DFT results

DFT (PBEsol) run on 2H-CuInO₂ (P6₃/mmc, No. 194), biaxially strained by -1.6% in the (11-20) plane (remark: doubtful) finished: directional harmonic mean hole mass ⟨1/mh*⟩⁻¹ = 2.371 m0
MACE-MPA-0 (machine-learned potential) run on Co2RhNiP2 (P-62m), -1% uniaxial strain along [0001] finished: average volume per atom = 11.6 Å3/atom
EAM (force field) run on FeCuPdNi (Pmm2, No. 25) finished: minimum optical phonon frequency ω_min at the Γ point (imaginary modes negative) = 82.63 cm⁻¹
r2SCAN+D3(BJ) run on Cd₂ZnCl₆ (P-3m1, No. 164), +1.5% uniaxial deformation along [11-20] finished: average volume per atom = 23.5 Å3/atom
PBE+D3(BJ) run on trigonal Se, -1% uniaxial deformation along [11-20] (remark: doubtful: it relaxed to a cell whose proportions differ from the given one's by over 8%) finished: directional harmonic mean hole mass ⟨1/mh*⟩⁻¹ = 0.232 m0, energy difference ΔE with respect to the unstrained lattice = 0.204 meV atom⁻¹, uniaxial stress (tension positive) = -0.234 GPa; vs expt.: unstrained Se (trigonal, P3121): hole mass = 1.4 m_e (density-of-states)
optB86b-vdW run on Pb₂SeSO₆ (Pm, No. 6), (010) in-plane biaxial strain of +2%, no out-of-plane cell relaxation finished: calculated min. direct gap = 2.978 eV
DFT (PBEsol) run on Y₈O₈STe₃ (P4/mmm, No. 123), at 2 gigapascals finished: volume strain εV = -2.176 %
CHGNet 0.3.0 (machine-learned potential) run on Ga2Al3As5 (I-4m2), +1.6% biaxial strain in the (001) plane finished: energy difference ΔE with respect to the unstrained lattice = 0.936 meV atom⁻¹, mean in-plane normal stress in the tension-positive convention = 0.275 GPa
PET-OMat-S (machine-learned potential) run on Zr₂VCN₂ (P-3m1, No. 164) (remark: without LO-TO splitting) finished: highest phonon wavenumber at q = 0 (without LO–TO splitting) = 599 cm⁻¹
DFT (PBEsol) run on LiAgS₂ (Pnnm, No. 58), +1.5% uniaxial deformation along [001] finished: cell length a = 6.053 Å, b = 6.606 Å, c = 3.601 Å, mass density = 4.126 g cm⁻³, average distance from each atom to its closest neighbor = 2.438 Å, minimum first-shell distance around Ag = 2.395 Å
MACE-MPA-0 (machine-learned potential) run on Pb₃W₂O₉ (R-3c, No. 167) finished: minimum optical phonon frequency ω_min at the Γ point (imaginary modes negative) = -70.91 cm⁻¹
PBE0 run on Ga₇AlP₆Sb₂ (Pm, No. 6) finished: calculated electronic band gap = 1.57 eV
r2SCAN meta-GGA run on Ga₆AlP₂As₅ (R3m, No. 160) finished: cell length a = 3.965 Å, c = 67.96 Å, mass density = 4.748 g cm⁻³, average distance from each atom to its closest neighbor = 2.412 Å, minimum first-shell distance around As = 2.435 Å, longest As–X distance (X = first-shell neighbor) = 2.454 Å
DFT (PBE) run on ZnMn₃S₄ (P-3m1, No. 164), at 1.5 gigapascals finished: magnetic moment = 0.62 μB per atom
DFT (PBEsol) run on MoSeTe (Pm, No. 6), +1.5% uniaxial deformation along [001] finished: calculated electronic band gap = 0.79 eV
DFT (PBE) run on LiInSn₂As₄ (I-4, No. 82), at 3 gigapascals finished: electron effective mass m* = 0.05 m0
DFT (PBEsol) run on Pb2TiHfO6 (P4/mmm) finished: mass density = 9.410 g cm⁻³, average distance from each atom to its closest neighbor = 2.137 Å, cell length a = 4.035 Å, c = 7.985 Å, average distance from the Hf site to its 6 nearest neighbors = 2.038 Å
rev-vdW-DF2 run on wurtzite CdSe (P6₃mc, No. 186), +2% uniaxial deformation along [0001] (remark: without LO-TO splitting) finished: highest phonon wavenumber at q = 0 (without LO–TO splitting) = 172 cm⁻¹
GFN1-xTB (tight binding) run on Al4PAs2Sb (Pmm2), +3% biaxial strain in the (001) plane finished: average volume per atom = 22.7 Å3/atom
r2SCAN meta-GGA run on Al₃As₂Sb (Imm2, No. 44) (remark: doubtful) finished: directional harmonic mean hole mass ⟨1/mh*⟩⁻¹ = 0.238 m0
PET-OMAD-S (machine-learned potential) run on ZrNiGe2 (Pmn21), +1% biaxial strain in the (001) plane finished: average volume per atom = 16.0 Å3/atom
DFT (PBE) run on La₂TiMoN₄ (P-6m2, No. 187) finished: average volume per atom = 13.0 Å3/atom
DFT-LDA run on PbSnSbH (Amm2) finished: formation enthalpy = 0.19 eV atom⁻¹
PET-OMat-S (machine-learned potential) run on Nb₈N₅ (Cmmm, No. 65) finished: formation enthalpy = -0.88 eV atom⁻¹
MACE-MPA-0+D3(BJ) (machine-learned potential) run on cristobalite-type BPO₄, biaxially strained by -1.6% in the (001) plane finished: energy difference ΔE with respect to the unstrained lattice = 1.235 meV atom⁻¹, mean in-plane normal stress in the tension-positive convention = -1.221 GPa
r2SCAN meta-GGA run on Mg₃FeSi₂O₈ (Pmc2₁, No. 26), biaxially strained by +2% in the (001) plane finished: magnetic moment = 0.29 μB per atom
DFT (PBEsol) run on EuIn₂Si₂ (P4mm, No. 99), +1.2% uniaxial deformation along [001] finished: cell length a = 4.365 Å, c = 7.205 Å, mass density = 5.294 g cm⁻³, average distance from each atom to its closest neighbor = 2.800 Å, minimum first-shell distance around Si = 2.687 Å, longest Si–X distance (X = first-shell neighbor) = 3.164 Å
DFT (PBE) run on GeHf₂O₆ (C2, No. 5) (remark: doubtful) finished: directional harmonic mean hole mass ⟨1/mh*⟩⁻¹ = 3.323 m0
GW (G0W0@PBE) run on half-Heusler LiMgP (F-43m), +1% uniaxial strain along [110] finished: calculated electronic band gap = 2.30 eV; vs expt.: unstrained LiMgP (F-43m): optical gap = 2.43 eV (taken as a direct gap, at an unstated temperature)
vdW-DF-cx run on TiN (P6₃/mmc, No. 194), in the MoN lattice finished: electronic density of states at the Fermi level N(EF) = 0.880 states/eV per atom, largest on-site spin moment = 0.000 μB
DFT (PBEsol) run on CdMnS₂ (R3m, No. 160) (remark: not the ground state) finished: calculated electronic band gap = 0.53 eV; vs expt.: Mn0.5Cd0.5S (alloy): optical gap = 2.24 eV (powder, direct-gap plot, (αhν)^2, diffuse reflectance Tauc plot)
vdW-DF2 run on MgZn2O3 (Imm2), +1.2% uniaxial strain along [001] finished: calculated min. direct gap = 1.570 eV; vs expt.: MgZn2O3 (alloy, P63mc): band gap = 3.99 eV (film, optical transmission)